Calculations on rutile-type ZrO2 (at a pressure of 4 GPa) with r²SCAN yield a relative volume change of -1.817 %.
With rVV10, we obtain for Ga2NiRh3 (space group P-3m1) a computed bandgap of 0.00 eV.
Calculations on Zr3Al (space group Pmm2) with PET-OMat-S (machine-learned potential) yield an average volume per atom of 21.5 Å³ per atom. In the lab, Zr3Al (Pm-3m) shows a volume of 21.18 Å³/atom (diffraction).
Calculations on PdSbAs (space group Pmn2_1) (+0.8% (001) biaxial strain) with r²SCAN yield a N(E) within ~0.2 eV of EF of 0.365 states/eV per atom, a total energy per atom referenced to zero strain of 1.639 meV/atom and an average in-plane stress (tensile positive) of 1.553 GPa.
Calculations on Ge2SSeTe2 (space group P3m1) with r2SCAN+D3(BJ) yield a min. optical phonon freq. at Γ (imag. as negative) of 14.05 1/cm.
With r²SCAN, we obtain for AuAg2Pt3Ca3Sr3 (space group C2) (-1.2% (100) biaxial strain) a N(E) within ~0.4 eV of EF of 0.383 states/eV per atom, a total energy per atom referenced to zero strain of 2.451 meV/atom and an average in-plane stress (tensile positive) of -1.275 GPa.
With GGA-PBEsol, we obtain for VYOSe2 (space group C2/m) (at a pressure of 10 GPa) (remark: without LO-TO splitting) a highest optical phonon frequency at Γ of 517 1/cm.
Calculations on W3Ta2Ti (space group Cmm2) with WC yield a N(E) within ~0.2 eV of EF of 0.992 states/eV per atom.
Calculations on chalcopyrite InCuS2 (-3% (001) biaxial strain) with HSEsol yield a computed minimum direct energy gap of 1.069 eV. In the lab, unstrained InCuS2 (chalcopyrite, I-42d) shows a band gap of 1.53 eV.
With N12, we obtain for RbGeH3 (space group P2_1/m) a formation energy from the elements of -0.05 eV per atom.
With LAK, we obtain for SnNi3N (space group Pm-3m) a N(E) within ~0.2 eV of EF of 0.622 states/eV per atom.
With r2SCAN+D3(BJ), we obtain for AuTeH (space group P-1) a computed bandgap of 0.00 eV.
Calculations on ScGe2TaO6 (space group Amm2) with r²SCAN yield a formation energy from the elements of -2.47 eV per atom.
With PET-OMat-S (machine-learned potential), we obtain for Zn2PtY3 (space group P-3m1) a GH of 29.24 GPa, an E_VRH of 77.62 GPa, an elastic tensor component C11 of 119.0 GPa, an elastic tensor component C12 of 61.08 GPa, an elastic tensor component C13 of 47.18 GPa and an elastic tensor component C33 of 125.1 GPa.
Calculations on PbSrS2O8 (space group P-3m1) with HSE yield a min. optical phonon freq. at Γ (imag. as negative) of -75.84 1/cm.
With PET-OMat-S (machine-learned potential), we obtain for HgZnBe2S4 (space group P-42m) a formation energy from the elements of -0.69 eV per atom.